Computed values

formula & symmetry & case & measured & theory & remark & result \\
\hline
wilkmanite (Ni$_{3}$Se$_{4}$) & - & +4.5% equibiaxial strain in (010) & - & SevenNet-0 (machine-learned potential) & - & strain energy 12.46 meV/atom; average in-plane stress (tensile positive) 2.444 GPa \\
CaZnO2 & R-3m & R3m order with 50% unlike pairs & - & GGA-PBEsol & - & volume per atom 11.4 Å³/atom \\
ZrBe$_{12}$ & I4/mmm & - & - & PET-OMAD-S (machine-learned potential) & - & bulk modulus B 119 GPa \\
Ge3Si3N8 & R3 & +1.5% uniaxial strain along [0001] & - & GGA-PBE & doubtful & directionally averaged hole effective mass (harmonic mean) 1.335 m_e \\
ordered Si$_{0.5}$Ge$_{0.5}$ & P$\bar{6}$m2 & -1.5% equibiaxial strain in (10$\bar{1}$0) & - & AM05 & doubtful: the gap is so narrow that the bands may be crossed or inverted & calculated direct gap E$_{g}$,dir 0.343 eV \\
hcp Y & P6$_{3}$/mmc & P = 1.5 GPa & Y (P63/mmc) at ambient pressure: volume 33.01 Å³/atom (diffraction) & GGA-PBEsol & - & volume per atom 30.2 Å³/atom \\
Sc5AlN6 & C2/m & - & - & GGA-PBEsol & - & lowest optical-branch frequency at the BZ center (negative for an imaginary mode) 177.9 cm⁻¹ \\
Cu$_{3}$Ag$_{2}$Pt & Cm & sheared by +3% between the [001] and [010] axes & - & PET-OMAD-S (machine-learned potential) & - & strain energy 2.245 meV/atom; stress in shear 1.729 GPa \\